Computed values

We ran r²SCAN on Zn substituting for In (site 3 of 3) in In3GaAs4 (R3m) (16.7% Zn) and found that its unit-cell parameter a is 4.202 Å, its length of lattice vector c is 41.16 Å, its avg. dopant–NN distance (4 neighbors) is 2.494 Å and its ΔV_atom/V_atom is -3.175 %.
When Zr4MoC5 (R-3m, #166) is calculated with GGA-PBE, the unit-cell parameter a is 3.278 Å and the length of lattice vector c is 40.14 Å.
We ran GGA-PBE on LiPS3 (C2/m) and found that its unit-cell parameter a is 11.29 Å, its unit cell dimension b is 7.169 Å and its length of lattice vector c is 6.756 Å. As measured, it has a = 11.116, b = 7.007, c = 6.525 Å (powder diffraction, on the paper's own axes).
When ScRuFe2O6 (R3, #146) is calculated with GGA-PBE (remark: doubtful), the unit-cell parameter a is 5.115 Å and the length of lattice vector c is 14.28 Å.